First-principles data

r2SCAN+rVV10, for the best-conducting or the mean polarisation predicts that tetragonal Ba2NbO2F4 [I4/mmm] has an energy of the lowest plasmon for the best-conducting or the mean polarisation of 1.70 eV.

In the lab, ThPt2 (I4/mmm) shows a resistivity of 8.5 μΩ cm (300 K). DFT (PBEsol) gives ThPt2 [I4/mmm] a phonon-limited resistivity at 300 K of 5.9 μΩ cm.

DD-RSH-CAM with spin-orbit coupling gives In2Al2Si3O10 [Fdd2] a computed excess of the least direct gap over the band gap by DD-RSH-CAM of 0.12 eV.

PBEsol+U+V (U and V by linear response) gives O4-type lithium cobalt dioxide (element: Co) a band gap by PBEsol+U+V of 3.06 eV.

r2SCAN meta-GGA predicts that cubic UGa3 [Pm-3m] has a magnetic moment of 0.00 μB per atom.

DFT (PBEsol) gives MgCu2-type CaAl2 a magnetic moment of 0.00 μB per atom.

r2SCAN meta-GGA gives cubic K2MgGeF6 [Fm-3m] a volume of 14.7 Å³ per atom.

r2SCAN meta-GGA predicts that triclinic LaOsH6 [P-1] has a formation energy of -0.26 eV per atom.